DFT results

formula, symmetry, system, theory, remark, result, lab value
HgIn₂Se₃, C2/m, -, r2SCAN+rVV10, -, volumetric mass density 5.90 g/cc; energy relative to the most stable decomposition products 55 meV per atom; cohesive energy Ec 2.85 eV/atom, -
LiCa₂Pd₃, R-3m, -, r²SCAN, -, modulus of elasticity in shear 28 GPa; E-modulus 74 GPa, -
Th3P4-type La₃Se₄, -, -, r²SCAN, -, ΔHf -2.31 eV/atom, formation enthalpy = -1340 kJ/mol (298 K)
Y₂RhGa₈, P4/mmm, -, r²SCAN, -, net spin moment 0.00 μ_B/atom, -
CaRu₂As₂, I4/mmm, (001)-oriented surface, RPBE, -, RPBE-calculated oxygen adsorption energy ΔE_O* 0.21 eV; ΔE_ads(CO) at the RPBE level -0.41 eV; RPBE adsorption energy of O relative to that of CO 0.62 eV, -
Sr2Pd2In, C2/c, (110) surface, r²SCAN, -, work function φ 2.26 eV, -
Tl₂ThTe₃, C2/m, -, HSE06, -, calculated minimum direct energy gap 2.18 eV; bandgap calculated with spin–orbit coupling (SOC) 1.60 eV, -
CsCuO, Cmcm, -, r²SCAN, -, calculated band gap 1.32 eV, -
Ta₂V₃Os, P6₃/mmc, (10-11)-oriented surface, r²SCAN, -, surface energy 3.28 J m⁻², -
BaMgP₂O₇, P2₁/c, -, "r2SCAN+U ΔSCF, scaled to measurement", -, estimated energy of the first Ce³⁺ 4f–5d absorption band 4.46 eV, -
Y₆In₂O, Fm-3m, -, PBEsol, -, volumetric mass density 5.92 g/cc; energy relative to the most stable decomposition products 39 meV per atom; DOS at the Fermi level 0.70 per eV per atom, -
MnSb2O6, P-31m, -, HSE06, -, calculated minimum direct energy gap 2.83 eV; bandgap calculated with spin–orbit coupling (SOC) 2.84 eV, "MnSb2O6 (P321): band gap = 1.78 eV (nanostructure, photoacoustic spectroscopy)"
rock-salt PbSe, Fm-3m, no spin, r2SCAN+rVV10, -, ΔHf -0.67 eV/atom, "PbSe (cubic, Fm-3m): formation enthalpy = -103 kJ/mol"
Ba₂CaO₃, P-3m1, interstitial C, r²SCAN, -, Eb of one added C atom -3.78 eV; relaxation volume of one C interstitial 26.6 Å³; change in total magnetic moment of the cell on adding one C atom 2 μB, -
MgFeGaO₄, Imma, -, r²SCAN, -, mean atomic volume 10.6 Å^3/atom, -
Sc7V9O24, P1, -, r2SCAN+U+rVV10, -, net spin moment 0.45 μ_B/atom, -
Ni2Zn3Si, Fd-3m, -, r²SCAN, -, mean atomic volume 12.4 Å^3/atom, -
AgCdGaTe₃, C222₁, -, r2SCAN+rVV10, -, volumetric mass density 5.89 g/cc; energy relative to the most stable decomposition products 7 meV per atom; cohesive energy Ec 2.85 eV/atom, -
Zr₃CAs, Cmcm, -, r²SCAN, -, modulus of elasticity in shear 98 GPa; E-modulus 243 GPa, -
Ag2PbP2O7, P-1, -, r²SCAN, -, modulus of elasticity in shear 11 GPa; E-modulus 31 GPa, -
YSbSe₃, P2₁/m, -, r²SCAN, -, modulus of elasticity in shear 12 GPa; E-modulus 31 GPa, -
Hg₃BeS₄, I-42m, (001)-oriented surface, "HSE06, as a correction to r2SCAN+rVV10", about 0.3 eV more on a face of like energy, "IP (HSE06) 5.92 eV; EA (HSE06, most stable surface) 4.43 eV", -
Zr₃WN₆, Cmc2₁, (110)-oriented surface, r²SCAN, -, surface energy 0.96 J m⁻², -
CuTi32O4N12, R-3m, no spin, r²SCAN, -, ΔHf -1.40 eV/atom, -
AgSbTe, C2/m, -, r2SCAN+rVV10, -, mean atomic volume 27.9 Å^3/atom, -
TiMo2B2, P4/mbm, -, r²SCAN, -, net spin moment 0.00 μ_B/atom, -
CuCSeO₃F₃, R-3, -, r2SCAN+rVV10, -, ΔHf -1.00 eV/atom, -
YGaS3, Ama2, -, r2SCAN+rVV10, -, volumetric mass density 3.34 g/cc; energy relative to the most stable decomposition products 63 meV per atom; cohesive energy Ec 4.89 eV/atom, -
Pd4AuB, C2/m, (11-1) surface, r²SCAN, -, work function φ 4.97 eV, -
Sr2P2S6, P21/c, (011) surface, r²SCAN, -, surface energy 0.28 J m⁻², -
Ta₃Ni₂, I4/mmm, "(107)-oriented surface, spin polarisation off", r²SCAN, -, surface energy 2.76 J m⁻², -
BaCaMoF₇, P2₁/c, (001)-oriented surface, r2SCAN+U, -, surface energy 0.51 J m⁻², -